Computed values

We ran HSE06 on Cu2GeS2Te in Imm2 (at 12 GPa) and found that its average volume per atom is 18.6 Å^3/atom.

When the lithium yttrium lutetium arsenide Li6YLuAs4 in C2/m, No. 12 is calculated with r²SCAN+D3(BJ), the average volume per atom is 16.7 Å^3/atom.

When Co10TiAl in Imm2 is calculated with r²SCAN (remark: doubtful), the average volume per atom is 11.3 Å^3/atom.

Measurements on unstrained Y2AlSi2 (Immm) find a volume of 20.17 Å³/atom (diffraction). When the yttrium aluminum silicide Y2AlSi2 in Immm, No. 71 (biaxially strained by +0.5% in the (001) plane) is calculated with HSE06, the average volume per atom is 20.4 Å^3/atom.